Q: What does PET-MAD-S 1.6 (machine-learned potential) give for Nb2F [Fmmm]?
A: The mean atomic volume is 16 A^3/atom.

Q: What does r2SCAN meta-GGA give for monoclinic Nb2TiWO8 [Cm, #8] (6 GPa) (remark: doubtful: the cells may differ in a second way, such as a distortion that only some of them made, so their differences needn't come from the stated change)?
A: The electronic density of states near the Fermi level (within about 0.4 eV) is 0.285 states/eV per atom.

Task: estimate the DFT (PBEsol) result for rhombohedral K4ZnAsP [R3m, #160] (+1.5% strain applied along the [11-20] axis).
Answer: strain energy per atom 0.610 meV per atom and uniaxial tensile stress (negative in compression) 0.399 GPa

Q: What does DFT (PBEsol) give for cubic perovskite lead metastannate?
A: The formation enthalpy is -1.5 eV atom⁻¹.

Task: estimate the GW (G₀W₀@PBE) result for trigonal ScAlN2 [P3m1, #156] (at the lattice parameters of GaAlN2).
Answer: theoretical minimum direct energy gap 4.351 eV

Q: What does DFT (PBE) give for monoclinic nickel tungstate [P2/c, #13] (-1.2% strain applied along the [100] axis)?
A: The maximum atom-resolved spin moment is 1.552 μ_B, the strain energy per atom is 0.821 meV per atom and the uniaxial tensile stress (negative in compression) is -1.798 GPa.
In experiments on NiWO4 (P2/c), the ordered moment is 2.25 μB (for Ni, by neutron diffraction, on a single crystal).

Task: estimate the HSE06@PBE result for monoclinic NaAu3S2 [C2/m, #12] (1.5 GPa).
Answer: theoretical band-gap energy 1.7 eV

Task: estimate the HSE06@PBE result for Ga5AlN6 [P31m] (+1.5% biaxial strain in the (0001) plane).
Answer: theoretical band-gap energy 3.1 eV

Task: estimate the r²SCAN+rVV10 result for Eu2OSe [R-3m].
Answer: mean Fermi speed 1.376 10⁵ m/s and maximum atom-resolved spin moment 6.537 μ_B

Q: What does MS2 give for rhombohedral Hf3Ge3N8 [R-3m, #166]?
A: The theoretical band-gap energy is 0.0 eV.

Q: What does revTPSS give for orthorhombic CuZnSn4O10 [Amm2, #38]?
A: The theoretical band-gap energy is 0.5 eV.

Task: estimate the DFT (PBE) result for orthorhombic ZrTa2TiSi4 [Pmm2, #25] (+1.5% strain applied along the [010] axis).
Answer: longest Zr–X distance (X = first-shell neighbor) 3.155 Å and mean transverse normal strain -0.517 %

Task: estimate the DFT (PBEsol) result for cubic CSi5N8 [F-43m, #216] (remark: doubtful).
Answer: hole effective mass (harmonic mean over directions) 0.715 m₀

Q: What does DFT (PBEsol) give for orthorhombic ThCr2B6 [Immm, #71] (-2% strain applied along the [001] axis)?
A: The electronic density of states near the Fermi level (within about 0.2 eV) is 0.348 states/eV per atom, the strain energy per atom is 6.235 meV per atom and the uniaxial tensile stress (negative in compression) is -10.88 GPa.

Q: What does DFT-LDA give for hexagonal TaNbN2 [P-6m2, #187]?
A: The N(EF) is 0.188 states/eV per atom and the mean Fermi speed is 4.652 10⁵ m/s.

Task: estimate the HSE06@PBE result for a two-dimensional crystal of Ge2PBr (uniaxial Δa/a0 = -2.4%, with a the shortest lattice vector).
Answer: ionization energy 5.7 eV